Computed values

face-centered cubic lanthanum by DFT-PBEsol => average volume per atom 34.2 Å³ per atom; vs experiment: volume = 37.13 Å³/atom (diffraction)
WNbC$_{2}$ (tungsten niobium carbide) (Pmm2, orthorhombic) by MS-PBEl => average volume per atom 10.9 Å³ per atom
CuSi (copper silicide) (Pm-3m, cubic) by DFT-PBEsol => average volume per atom 13.1 Å³ per atom
CGe$_{6}$Si (P3m1, trigonal) by PET-MAD-S 1.6 (machine-learned potential) => average volume per atom 19.7 Å³ per atom
SrCaTe2 (R-3m) by DFT-r2SCAN => average volume per atom 35.1 Å³ per atom
ZrPdNiSi2 (I-4m2) by SevenNet-0 (machine-learned potential) => average volume per atom 15.0 Å³ per atom
CaNiAuSi$_{2}$ (calcium nickel gold silicide) (I-4m2, tetragonal) by DFT-PBEsol => average volume per atom 16.7 Å³ per atom
intermetallic PtPdZn (I4mm, tetragonal) by PET-OMat-S (machine-learned potential) => average volume per atom 14.8 Å³ per atom
ordered Cs$_{0.5}$RbNa$_{1.5}$As (R-3m, rhombohedral) by DFT-PBEsol => average volume per atom 37.0 Å³ per atom
vanadium (Pm-3n, cubic) by SCAN => average volume per atom 13.3 Å³ per atom; vs experiment: V (Im-3m): volume = 13.83 Å³/atom (298 K, diffraction)
ZrSn2S2Se4 (C2/m), at 1 GPa by rVV10 => average volume per atom 25.1 Å³ per atom
AgSi (P21/m) by r²SCAN+D3(BJ) => average volume per atom 17.1 Å³ per atom
intermetallic Pd$_{6}$InSn (Fm-3m, cubic) by PET-OMat-S (machine-learned potential) => average volume per atom 16.5 Å³ per atom
La$_{3}$AlO (lanthanum aluminum oxide) (P4/mmm, tetragonal) by LAK => average volume per atom 26.3 Å³ per atom
intermetallic VRuIrGa (F-43m, cubic), under 3 GPa pressure by DFT-r2SCAN => average volume per atom 13.4 Å³ per atom
In4PbS3 (I4/mmm) by DFT-r2SCAN => average volume per atom 24.2 Å³ per atom
H$_{2}$HgNCl (Pmma, orthorhombic), +1% uniaxial deformation along [010] by rVV10 => average volume per atom 15.5 Å³ per atom
Al$_{2}$B$_{2}$AsP$_{3}$ (Pm, monoclinic) by DFT-PBEsol => average volume per atom 16.1 Å³ per atom
ordered Mg$_{0.5}$Zn$_{0.5}$SnP$_{1.5}$Sb$_{0.5}$ (P1, triclinic) by PBEsol+D3(BJ) => average volume per atom 24.6 Å³ per atom
MgV$_{2}$Br$_{6}$ (magnesium vanadium bromide) (C2/m, monoclinic) by r²SCAN+D3(BJ) (remark: not the ground state) => average volume per atom 25.8 Å³ per atom
HfCs$_{2}$Cl$_{4}$Br$_{2}$ (I4/mmm, tetragonal) by optB88-vdW => average volume per atom 32.4 Å³ per atom
intermetallic LiMgZn$_{3}$Al (R3m, rhombohedral) by MACE-MPA-0 (machine-learned potential) => average volume per atom 16.6 Å³ per atom
In$_{3}$P$_{2}$As (P-3m1, trigonal) by DFT-PBEsol => average volume per atom 21.1 Å³ per atom
ordered Ta$_{0.375}$Nb$_{0.625}$ (P4/mmm, tetragonal) by PET-MAD-S 1.6 (machine-learned potential) => average volume per atom 18.2 Å³ per atom
Hg3ZnTe4 (R3m) by Stillinger-Weber (force field) => average volume per atom 32.2 Å³ per atom
intermetallic Au$_{4}$Zn (I4/mmm, tetragonal) by DFT (LDA) => average volume per atom 16.0 Å³ per atom
SiGeN$_{2}$O (P1, triclinic), +1.5% isotropic strain within the (001) plane by DFT-PBEsol => average volume per atom 12.6 Å³ per atom
AlGaCdSTeSe$_{2}$ (P1, triclinic) by PET-MAD-S 1.6+D3(BJ) (machine-learned potential) => average volume per atom 26.4 Å³ per atom
ordered HgSe$_{0.75}$Te$_{0.25}$ (R-3m, rhombohedral) by PET-MAD-S 1.6 (machine-learned potential) => average volume per atom 25.0 Å³ per atom
ordered Hf$_{0.5}$Ti$_{0.5}$V$_{2}$Mn$_{3}$ (I4/mmm, tetragonal) by SevenNet-0 (machine-learned potential) => average volume per atom 12.7 Å³ per atom
InHCl (Immm) by WC => average volume per atom 30.1 Å³ per atom
ordered Al$_{0.5}$Ga$_{0.5}$Sb$_{0.25}$As$_{0.75}$ (Pmm2, orthorhombic), -0.75% isotropic strain within the (001) plane by DFT (LDA) => average volume per atom 23.5 Å³ per atom